Simulation summary

PBE+D3(BJ) run on rhombohedral GaBiSe2Te (space group No. 160) finished: volume = 26.6 Å³ per atom
revPBE run on tetragonal Al2CuPt2Ir (space group No. 115) finished: volume = 17.5 Å³ per atom
PBEsol run on Ba2ZnWO6 (space group Fm-3m) finished: volume = 13.2 Å³ per atom [experiment: volume 13.37 Å³/atom (diffraction)]
PBE run on KRbAu2 (space group Fm-3m), -0.8% biaxial strain in the (001) plane finished: volume = 34.4 Å³ per atom
PBEsol run on rhombohedral Al2GaLuO6 (space group No. 146) finished: volume = 10.0 Å³ per atom
PBE run on orthorhombic Ni3O2F4 (space group No. 31) (remark: not the ground state) finished: volume = 10.4 Å³ per atom
SevenNet-0 (machine-learned potential) run on trigonal Mo4HfZrN6 (space group No. 164) finished: volume = 10.8 Å³ per atom
PBE+D4 run on hexagonal GaTe (space group P63/mmc) finished: volume = 29.5 Å³ per atom [experiment: GaTe (C2/m): volume 29.94 Å³/atom (diffraction)]
PBEsol run on orthorhombic zinc silicon nitride (space group No. 33), -3% uniaxial strain along [001] finished: volume = 10.1 Å³ per atom
PBE+U run on CdVF5 (space group Cmcm) finished: volume = 15.2 Å³ per atom
PBE run on WTiO4 (space group Cmmm) finished: volume = 11.0 Å³ per atom
r2SCAN run on Ti4Co7Ge3Si3 (space group R3m) finished: volume = 12.5 Å³ per atom
PBEsol run on trigonal Ge3SiC2 (space group No. 156), at 3 GPa finished: volume = 14.7 Å³ per atom
MACE-MPA-0 (machine-learned potential) run on tetragonal TaHfSr2O6 (space group No. 123) finished: volume = 13.8 Å³ per atom
PET-OMat-S (machine-learned potential) run on Cu2Al2SbPCl2 (space group C2), +1.6% biaxial strain in the (100) plane finished: volume = 26.1 Å³ per atom
PBE run on rhombohedral AlInSc2O6 (space group No. 146) finished: volume = 11.4 Å³ per atom